Simulation summary

Within optB88-vdW, BiBrW (P$\bar{6}$m2, No. 187) is found to have a D(E) averaged from about 0.2 eV below to about 0.2 eV above E$_{F}$ of 0.854 states/eV per atom.
Within DFT-PBE, tantala (I4/mmm, No. 139) is found to have a mass density of 5.443 g cm⁻³, an average nearest-neighbour interatomic distance of 1.922 Å, a lattice constant a of 5.292 Å, a lattice parameter c of 9.628 Å and an average distance from the O site to its 2 nearest neighbors of 1.931 Å. In experiments on Ta2O5 (phase not stated), the density is 8.2 g/cm³ (given as specific gravity).
Within DFT (LDA), Bi2ScIn3N6 (C2) (remark: doubtful) is found to have a m$_{h}$* (harmonic average over directions) of 0.317 m_e.
GeIrNi$_{3}$Si$_{3}$ (Pm, No. 6) was studied in SevenNet-l3i5 (machine-learned potential), where its atomic volume equals 13.2 Å³ per atom.
magnesium metagermanate (R32, No. 155) (-0.8% equibiaxial strain in (11$\bar{2}$0)) was studied in DFT-r2SCAN, where its lattice constant a equals 4.968 Å, its lattice parameter c equals 13.24 Å, its mass density equals 5.066 g cm⁻³, its average nearest-neighbour interatomic distance equals 1.918 Å, its shortest center-to-vertex distance in the Mg coordination polyhedron equals 1.964 Å and its maximum first-shell bond length around magnesium equals 2.176 Å. In experiments on unstrained MgGeO3 (ilmenite, R-3), the density is 4.97 g/cm³.
Within PET-OMAD-S (machine-learned potential), SbNbTe4 (Cmmm) is found to have a wavenumber of the lowest-lying optical phonon at the Brillouin zone centre (negative if imaginary) of -74.97 cm⁻¹.
Within SevenNet-l3i5 (machine-learned potential), KSnAs (P63/mmc) is found to have an atomic volume of 35.9 Å³ per atom. When KSnAs (P63mc) is measured, the volume is 31.13 Å³/atom (diffraction).
Within BLYP, SiTi$_{3}$ (P4$_{2}$/n, No. 86) is found to have a D(E) averaged from about 0.4 eV below to about 0.4 eV above E$_{F}$ of 1.222 states/eV per atom.
Within SCAN, Fe$_{2}$PtRu (P4/mmm, No. 123) (remark: not the ground state) is found to have a magnetic moment per atom of 2.14 μ_B/atom.
NiPtRu$_{2}$ (P4mm, No. 99) (+2.4% equibiaxial strain in (001)) was studied in MACE-MPA-0 (machine-learned potential), where its atomic volume equals 14.0 Å³ per atom.
B2 cobalt aluminide (Pm$\bar{3}$m, No. 221) was studied in DFT-PBEsol (remark: without LO-TO splitting), where its highest-frequency Γ mode without LO–TO splitting equals 341 cm⁻¹.
AgF$_{3}$Rb (Pm$\bar{3}$m, No. 221) (I4/mcm before relaxation) was studied in DFT-PBE, where its formation energy equals -1.97 eV atom⁻¹.
Within DFT-r2SCAN, CsGeClI2 (Pmmm) is found to have a computed direct gap E$_{g}$,dir of 2.219 eV.
Within HSE06@PBE, CsRbLi4Cl6 (C2/m) (-0.5% biaxial strain in the (001) plane) is found to have a computed direct gap E$_{g}$,dir of 6.447 eV.
Within DFT-PBEsol, an atomically thin sheet of GaInSeTe is found to have an effective mass of electrons of 0.14 m_e.
KLaO$_{6}$Sn$_{2}$ (P4/mmm, No. 123) (+2% equibiaxial strain in (001)) was studied in DFT-PBEsol, where its total energy per atom referenced to zero strain equals 9.638 meV atom⁻¹ and its mean in-plane stress (negative in compression) equals 5.823 GPa.
Within DFT-PBEsol, GaScB2N4 (Cm) (remark: without LO-TO splitting) is found to have a highest-frequency Γ mode without LO–TO splitting of 972 cm⁻¹.
Within DFT-PBEsol, alpha-cadmium sulphate is found to have a Voigt–Reuss–Hill shear modulus of 26.42 GPa and a modulus of elasticity (Hill average) of 69.17 GPa.
Within DFT-PBEsol, CaGa2GeO6 (R-3) (at 3 GPa) (remark: doubtful) is found to have a m$_{h}$* (harmonic average over directions) of 1.629 m_e.
Within DFT-PBE, a sheet of GaN is found to have a valence band maximum below the vacuum level of 5.30 eV.
GaB5N4As2 (P3m1) (at 8 GPa) was studied in rev-vdW-DF2, where its volumetric change equals -11.23 %.
Within PET-OMAD-S (machine-learned potential), As$_{6}$In$_{7}$Sb (I$\bar{4}$m2, No. 119) (remark: without LO-TO splitting) is found to have a highest-frequency Γ mode without LO–TO splitting of 220 cm⁻¹.
Within revPBE+D3(BJ), PbHgS2 (R3m) is found to have an effective mass of electrons of 0.23 m_e.
Within DFT-PBE, MgS$_{5}$Zn$_{4}$ (R3m, No. 160) (+1.5% equibiaxial strain in (0001)) is found to have an out-of-plane strain normal to (0001) of -0.924 %.